Calculated properties

BeZnS2 (I-42d) / PET-MAD-S 1.6 (machine-learned potential) / lowest optical phonon at the zone centre (negative if imaginary) 116.5 cm⁻¹ / mean lattice thermal conductivity at 300 K 19.68 W/(m K) / lattice thermal conductivity across the c axis at 300 K 19.96 W/(m K) / lattice thermal conductivity along the c axis at 300 K 19.12 W/(m K) / mean lattice thermal conductivity at 300 K with a single isotope of each element 20.96 W/(m K)
NbPt₃ (Pm3̄m) / HSE / volume 15.5 Å³ per atom [observed: NbPt3 (P21/m): volume = 15.35 Å³/atom (diffraction)]